Computed values

formula & symmetry & case & measured & method & volume per atom [Å³/atom] \\
\hline
PdNiGe$_{2}$ & Pmn2$_{1}$ & +1.5% isotropic strain within the (001) plane & - & DFT (r2SCAN) & 15.0 \\
triiron aluminide (Fe$_{3}$Al) & Pm$\bar{3}$m & at 12 gigapascals & - & DFT (PBE) & 11.4 \\
Hf2SSeTe2 & P3m1 & - & - & rev-vdW-DF2 & 26.3 \\
ordered InSe$_{0.625}$S$_{0.375}$ & P3m1 & - & - & PET-OMat-S+D3(BJ) (machine-learned potential) & 28.3 \\
Cd$_{3}$Ga$_{2}$SnO$_{8}$ & Cm & - & - & MACE-MPA-0 (machine-learned potential) & 13.4 \\
tin dioxide (SnO$_{2}$) & P3$_{2}$21 & - & SnO2 (P42/mnm): volume 11.91 Å³/atom (diffraction) & DFT (PBE) & 18.0 \\
ScGa3C & Pm-3m & - & - & DFT (PBEsol) & 16.3 \\
CdHgS2 & P3m1 & - & - & DFT (PBEsol) & 25.2 \\